{"formula": "SnZnS2", "sg": "R-3m", "case": "+3% uniaxial strain along [0001]", "xc": "hybrid DFT (HSE06)", "calculated E_g^dir [eV]": 1.885}
{"formula": "Ag2ZnSnS4", "sg": "I-42m", "case": "+5.4% shear strain between [110] and [001]", "xc": "hybrid DFT (HSE06)", "calculated E_g^dir [eV]": 1.194}
{"formula": "TiSn2S2Se4", "sg": "P3m1", "xc": "DFT (r2SCAN)", "calculated E_g^dir [eV]": 0.450}
{"formula": "YAlO3", "sg": "R-3c", "case": "-1% biaxial strain in the (0001) plane", "xc": "DFT (PBE)", "calculated E_g^dir [eV]": 5.165}
{"formula": "ScGaO3", "sg": "No. 155", "xc": "hybrid DFT (HSE06)", "calculated E_g^dir [eV]": 5.470}
{"formula": "paraelectric LiNbO3", "sg": "R-3c", "case": "at 1.5 GPa", "lab value": "LiNbO3 (R3c) at ambient pressure: smallest direct gap 3.8 eV (single crystal, optical absorption)", "xc": "DFT (PBE)", "calculated E_g^dir [eV]": 2.701}
{"formula": "Bi2Sb4SeTe8", "sg": "Cm", "case": "+4.5% biaxial strain in the (100) plane", "xc": "r2SCAN+D3(BJ)", "calculated E_g^dir [eV]": 0.408}
{"formula": "YInN2", "sg": "No. 129", "xc": "DFT (PBE)", "calculated E_g^dir [eV]": 0.814}
{"formula": "rhombohedral YOF", "sg": "R-3m", "case": "started as R-3m", "lab value": "band gap 7.2 eV (powder)", "xc": "GW (G0W0@PBE)", "calculated E_g^dir [eV]": 7.122}
{"formula": "Cu2V4O11", "sg": "C2/m", "xc": "LAK", "remark": "doubtful: the gap is so narrow that the bands may be crossed or inverted", "calculated E_g^dir [eV]": 0.138}
{"formula": "rutile-type zirconia", "lab value": "ZrO2 (monoclinic, P21/c): smallest direct gap 5.3 eV (electron energy loss spectroscopy)", "xc": "HSE06@PBE", "calculated E_g^dir [eV]": 5.536}
{"formula": "SrHfSi3O9", "sg": "No. 188", "xc": "HSE06@PBE", "calculated E_g^dir [eV]": 6.779}
{"formula": "lithium niobite", "sg": "No. 194", "case": "P = 1.5 GPa", "xc": "GW (G0W0@PBE)", "calculated E_g^dir [eV]": 2.458}
{"formula": "Ag2PbGeTe4", "sg": "No. 40", "case": "-2.4% equibiaxial strain in (001)", "xc": "HSE06@PBE", "calculated E_g^dir [eV]": 0.944}
{"formula": "lead zirconate", "sg": "No. 38", "case": "+0.5% equibiaxial strain in (010)", "xc": "DFT (LDA)", "calculated E_g^dir [eV]": 2.829}
{"formula": "monoclinic rubidium tantalate", "case": "ε_[010] = +3.6%, uniaxial", "xc": "DFT (PBEsol)", "calculated E_g^dir [eV]": 3.485}